First-principles data

We ran r2SCAN+U shifted to the HSE06 gap on Rb2TiF5 [Immm] and found that its refractive index at long wavelengths is 1.44, its electronic permittivity is 2.08, its refractive index at 589 nm is 1.45, its birefringence at long wavelengths is 0.021, its birefringence at 589 nm is 0.022 and its Abbe number is 75. We ran r2SCAN+rVV10 shifted to the HSE06 gap on Rb4Hg3Cl10 [I4/mmm] and found that its refractive index at long wavelengths is 1.87, its electronic permittivity is 3.50, its refractive index at 589 nm is 1.96, its birefringence at long wavelengths is 0.001, its birefringence at 589 nm is 0.009 and its onset of direct absorption at 1 per μm is 2.67 eV. We ran r2SCAN shifted to the HSE06 gap on K2ZnPu3O12 [P-1] and found that its refractive index at long wavelengths is 2.09, its electronic permittivity is 4.35, its refractive index at 589 nm is 2.24, its birefringence at long wavelengths is 0.074, its birefringence at 589 nm is 0.200 and its onset of direct absorption at 1 per μm is 2.46 eV. When Cs2BaPbF6 [Fm-3m] is calculated with r2SCAN shifted to the HSE06 gap + SOC, the refractive index at long wavelengths is 1.57, the electronic permittivity is 2.46, the refractive index at 589 nm is 1.59, the Abbe number is 42, the onset of direct absorption at 1 per μm is 5.50 eV and the calculated onset above band gap is 0.06 eV. We ran r2SCAN+U shifted to the HSE06 gap on Ba4ZrV3O12 [C2] and found that its refractive index at long wavelengths is 2.18, its electronic permittivity is 4.75, its refractive index at 589 nm is 2.29, its birefringence at long wavelengths is 0.125, its birefringence at 589 nm is 0.189 and its onset of direct absorption at 1 per μm is 2.58 eV. We ran r2SCAN+rVV10 shifted to the HSE06 gap on C4H10Cl4MoO2 [Cc] and found that its refractive index at long wavelengths is 1.78, its electronic permittivity is 3.18, its refractive index at 589 nm is 1.74, its birefringence at long wavelengths is 0.090, its birefringence at 589 nm is 0.047 and its onset of direct absorption at 1 per μm is 1.71 eV. When SrAuF4 [I4/mcm] is calculated with r2SCAN shifted to the HSE06 gap, the refractive index at long wavelengths is 1.63, the electronic permittivity is 2.66, the refractive index at 589 nm is 1.66, the birefringence at long wavelengths is 0.070, the birefringence at 589 nm is 0.097 and the Abbe number is 17. We ran r2SCAN shifted to the HSE06 gap on GaTaO4 [Pbcn] and found that its refractive index at long wavelengths is 2.12, its electronic permittivity is 4.51, its refractive index at 589 nm is 2.17, its birefringence at long wavelengths is 0.044, its birefringence at 589 nm is 0.056 and its Abbe number is 32. We ran r2SCAN+rVV10 shifted to the HSE06 gap on C2H8N2 [P21/c] and found that its refractive index at long wavelengths is 1.60, its electronic permittivity is 2.57, its refractive index at 589 nm is 1.62, its birefringence at long wavelengths is 0.015, its birefringence at 589 nm is 0.015 and its Abbe number is 64. We ran r2SCAN shifted to the HSE06 gap on Na2Ca3HfO6 [C2/m] and found that its refractive index at long wavelengths is 1.82, its electronic permittivity is 3.33, its refractive index at 589 nm is 1.85, its birefringence at long wavelengths is 0.027, its birefringence at 589 nm is 0.030 and its Abbe number is 43. We ran r2SCAN shifted to the HSE06 gap on RhPTe [Pca21] and found that its refractive index at long wavelengths is 4.27, its electronic permittivity is 18.2, its refractive index at 589 nm is 5.61, its birefringence at long wavelengths is 0.182, its birefringence at 589 nm is 0.232 and its onset of direct absorption at 1 per μm is 1.69 eV. We ran r2SCAN+rVV10 shifted to the HSE06 gap on Pb(SCN)2 [C2/c] and found that its refractive index at long wavelengths is 2.32, its electronic permittivity is 5.39, its refractive index at 589 nm is 2.46, its birefringence at long wavelengths is 0.640, its birefringence at 589 nm is 0.752 and its Abbe number is 12. When Ca2HgO2Br2 [C2/m] is calculated with r2SCAN shifted to the HSE06 gap, the refractive index at long wavelengths is 1.96, the electronic permittivity is 3.84, the refractive index at 589 nm is 2.01, the birefringence at long wavelengths is 0.096, the birefringence at 589 nm is 0.110 and the Abbe number is 29. We ran r2SCAN+rVV10 shifted to the HSE06 gap on Sb2Te3 [P-3m1] and found that its refractive index at long wavelengths is 5.62, its electronic permittivity is 31.6, its refractive index at 589 nm is 5.71, its birefringence at long wavelengths is 0.506, its birefringence at 589 nm is 2.778 and its onset of direct absorption at 1 per μm is 0.74 eV. As measured, Sb2Te3 (R-3m) has an electronic permittivity of 51 (in the basal plane). As measured, Sb2Te3 (trigonal, R-3m) has a refractive index of 9. When MgWO4 [C2/c] is calculated with r2SCAN+rVV10 shifted to the HSE06 gap, the refractive index at long wavelengths is 2.01, the electronic permittivity is 4.02, the refractive index at 589 nm is 2.05, the birefringence at long wavelengths is 0.181, the birefringence at 589 nm is 0.194 and the Abbe number is 35. Experimentally, MgWO4 (P2/c) has a refractive index of 1.988 (at 633 nm, least principal value, prism coupler). When SrSnI4 [C2/m] is calculated with r2SCAN+rVV10 shifted to the HSE06 gap, the refractive index at long wavelengths is 2.24, the electronic permittivity is 5.01, the refractive index at 589 nm is 2.40, the birefringence at long wavelengths is 0.063, the birefringence at 589 nm is 0.089 and the Abbe number is 9.7.